Task: estimate the PBEsol result for the (101) surface of Cu2GeSe4 (space group I-42m) (4.8 Å film).
Answer: work function 5.6 eV

Task: estimate the PET-MAD-S 1.6 (machine-learned potential) result for Al₅P₃Sb₂ (space group Cm, #8).
Answer: volume 24 Å³ per atom

Q: What does PBE give for Au(100) surface (space group I4/mmm, #139) (15.2 Å thick) (remark: doubtful: it includes the strain energy of another functional's geometry)?
A: The surface energy is 1.0 J/m².
In experiments on Au (Fm-3m), the mean surface energy is 1.39 J/m² (at the melting point).

Q: What does r²SCAN give for a neutral interstitial O atom (Oᵢ) in Ge₅SiN₈ (space group F-43m, #216) (supercell size: 28 atoms, reference: pure elements) (remark: doubtful: it includes the strain energy of another functional's geometry)?
A: The formation energy is 1.1 eV.

Task: estimate the PBE+D3 result for rutile-type SiO₂(110) surface (12.0 Å thick).
Answer: calculated smallest direct gap 3.807 eV
Measurements on bulk SiO2 (P42/mnm) find an optical gap of 8.75 eV (single crystal, 290 K, optical absorption threshold).

Task: estimate the MACE-MPA-0 (machine-learned potential) result for SiAl₂(10-10) surface (space group P-3m1, #164) (12.3 Å thick).
Answer: surface energy 0.7 J/m²

Task: estimate the r²SCAN result for a neutral Si vacancy defect (Vac_Si) (next to 4 Si) in GeSi₃ (space group R3m, #160) (biaxially strained by +1.5% in the (0001) plane ({111} in cubic notation), cell of 28 atoms).
Answer: calculated widest gap near the Fermi level 0.539 eV and calculated gap between filled and empty levels 0.000 eV

Task: estimate the PBEsol result for Hf3Ge2 (space group P4/mbm).
Answer: calculated band gap 0.0 eV
Experiment gives Hf3Ge2 (P4/mbm) a band gap of 0 eV (metallic, no gap).